Computed values

formula; space group; case; method; remark; result; experiment
O7Pt2Y2; Fd-3m, cubic; -; Boltzmann equation in r²SCAN; -; "share of the lattice thermal conductivity that is tunnelling between modes at 300 K by the Boltzmann equation in r2SCAN 2.46 %; ratio of the best direction's lattice thermal conductivity to the worst's at 300 K by the Boltzmann equation in r2SCAN 1.00; lattice thermal conductivity in its worst direction at 300 K by the Boltzmann equation in r2SCAN 21.02 W/(m K); mean width of the phonons, as a share of their frequency, at 300 K by the Boltzmann equation in r2SCAN 1.35 %; mean lattice thermal conductivity at 300 K by the Boltzmann equation in r2SCAN 21.02 W/(m K); mean lattice thermal conductivity in r2SCAN at 300 K in grains of 20 nm 4.08 W/(m K)"; -
NaCl-type BaPo; -; -; DFT (r2SCAN); -; lattice thermal conductivity in its best direction at 300 K by the Boltzmann equation in r2SCAN 5.59 W/(m K); -
Ga2P4Sr3; C2/c, monoclinic; -; r²SCAN+U; -; net magnetic moment 0.00 μB/atom; -
Ba2NiO6Re; Fm-3m, cubic; -; r²SCAN, with independent particles; -; "film's extinction coefficient k at 193 nm 0.57; film's refractive index n at 193 nm 1.98; thickness for an optical density of 3 at 193 nm 185 nm"; -
MgSSeZn; P3m1, trigonal; -; DFT (r2SCAN); -; net magnetic moment 0.00 μB/atom; -
CSZr2; R-3m, rhombohedral; spin-orbit: if heavy; DFT (r2SCAN); -; "logarithmic mean energy of the phonons that couple in r2SCAN, with any correction for spin-orbit coupling 25.2 meV; London penetration depth without defects in r2SCAN, with any correction for spin-orbit coupling 69 nm; coherence length without defects in r2SCAN, with any correction for spin-orbit coupling 1887 nm; product of λ and the phonons' mean square energy in r2SCAN, with any correction for spin-orbit coupling 383 meV²; depairing current density without defects 1.11 MA/cm²"; -
N3Sc4Zn; P6_3/mmc, hexagonal; -; DFT (r2SCAN); -; volume 13.6 Å³/atom; -
K2O3Ti; Cmcm, orthorhombic; -; derived from AMSET without the carriers' screening of phonons (r²SCAN's bands fitted to HSE06's, with spin-orbit coupling), and from the phonons' Boltzmann equation (r²SCAN+U); -; peak figure of merit with holes at 300 K for the calculated lattice 0.018; -
antifluorite GeMg2; Fm-3m, cubic; -; strained cells' stresses (r²SCAN); -; longitudinal modulus, as AMSET was given it 122 GPa; -
(C5H5NBr)(BF4); C2/c, monoclinic; -; DFT (r2SCAN); -; volume 12.2 Å³/atom; volume 12.44 Å³/atom (273 K, diffraction)
CuGeInSe4; I-4, tetragonal; -; r²SCAN+rVV10; -; volume 25.1 Å³/atom; -
Bi2F4O; C2/c, monoclinic; -; hybrid DFT (HSE06); -; calculated least direct gap 5.80 eV; -
(11-22) F6Mg2Sr surface; P-31m, trigonal; -; DFT (r2SCAN); -; surface energy 0.71 J/m2; -
N3Y2Zr; I4/mmm, tetragonal; -; r²SCAN, at 300 K with vibrations; -; volume at 300 K with vibrations by r2SCAN 13.79 Å³ per atom; -
Bi2O11Te4; C2/c, monoclinic; gap: HSE06, wavelength: 589, thickness: 500; r²SCAN with independent particles and HSE06's gap, where absorption reaches 1 per μm; by direct transitions alone, 0.16 eV above the indirect gap; photon energy at which absorption reaches 1 per μm 4.31 eV; -
Mo2S3Se; P2_1/m, monoclinic; -; evGW0; -; calculated band gap 1.34 eV; Mo2S3Se (alloy, P63/mmc): optical gap 1.79 eV (1 layer, photoluminescence)
Al2SnTe; I-42d, tetragonal; -; Boltzmann equation in r²SCAN; -; "share of the lattice thermal conductivity that is tunnelling between modes at 300 K by the Boltzmann equation in r2SCAN 0.78 %; ratio of the best direction's lattice thermal conductivity to the worst's at 300 K by the Boltzmann equation in r2SCAN 1.16; lattice thermal conductivity in its worst direction at 300 K by the Boltzmann equation in r2SCAN 16.68 W/(m K); mean width of the phonons, as a share of their frequency, at 300 K by the Boltzmann equation in r2SCAN 0.68 %; mean lattice thermal conductivity at 300 K by the Boltzmann equation in r2SCAN 18.44 W/(m K)"; -
(310) orthorhombic Bi2O5Si surface; Cmc2_1, orthorhombic; -; r²SCAN+rVV10; -; surface energy 0.88 J/m2; -
Bi2InTaO7; Imma; -; DFT (r2SCAN); -; "shear modulus 74 GPa; Young's modulus 192 GPa"; -
Hf2N4Y3; C2/m, monoclinic; -; DFT (r2SCAN); -; net magnetic moment 0.00 μB/atom; -
(131) S6Sc5 surface; C2/m, monoclinic; -; DFT (r2SCAN); -; surface energy 0.62 J/m2; -
MoPd8; I4/mmm, tetragonal; -; DFT (r2SCAN); -; "shear modulus 69 GPa; Young's modulus 187 GPa"; -
GaO2Tl; Ima2, orthorhombic; -; hybrid DFT (HSE06); -; calculated band gap 3.26 eV; -
AsO5Sb; P2_12_12_1, orthorhombic; -; hybrid DFT (HSE06); -; volume 14.4 Å³/atom; volume 14.04 Å³/atom (diffraction)
Ruddlesden-Popper Al2O7Sm2Sr; -; -; DFT (r2SCAN); 4f moments left out; net magnetic moment 0.00 μB/atom; -
Ga3InN4; Cm, monoclinic; -; an independent-particle absorption spectrum (r²SCAN, shifted to G0W0's gap); -; "photon energy at which absorption reaches 1 per μm 2.42 eV; calculated height of the onset of absorption above the band gap 0.08 eV; birefringence at 589 nm 0.035; refractive index at 589 nm 2.44"; -
In2O7Ti2; Fd-3m, cubic; -; r²SCANh; -; "calculated least direct gap 2.10 eV; density 5.97 g/cm³; energy above competing phases 111 meV/atom"; -
ZnGaPS; R3m; temperature: 300; DFT (PBEsol); -; "lattice thermal conductivity in its best direction at 300 K by the Boltzmann equation in PBEsol 35.52 W/(m K); mean lattice thermal conductivity with one isotope of each element at 300 K by the Boltzmann equation in PBEsol 35.19 W/(m K); share of the heat-carrying phonons' scattering that is by four-phonon collisions at 300 K by the Boltzmann equation in PBEsol 13.5 %; free path beyond which half of the heat is carried at 300 K by the Boltzmann equation in PBEsol 474.7 nm; lattice thermal conductivity along a at 300 K by the Boltzmann equation in PBEsol 32.55 W/(m K); lattice thermal conductivity along b at 300 K by the Boltzmann equation in PBEsol 32.55 W/(m K)"; -
Ga2SnTe; I-42d, tetragonal; -; hybrid DFT (HSE06); -; lattice thermal conductivity in its best direction at 300 K by the Boltzmann equation in HSE06 8.72 W/(m K); -
TbTiO3F; P21/c; -; HSEsol; -; "density 6.53 g/cm³; energy above competing phases 14 meV/atom"; -
Co6MnSi; Amm2, orthorhombic; -; DFT (r2SCAN); -; bulk modulus 196 GPa; -
MgHgO2; R-3m; -; Slack's formula on r²SCAN's elastic constants; -; lattice thermal conductivity at 300 K by Slack's formula 1.03 W/(m K); -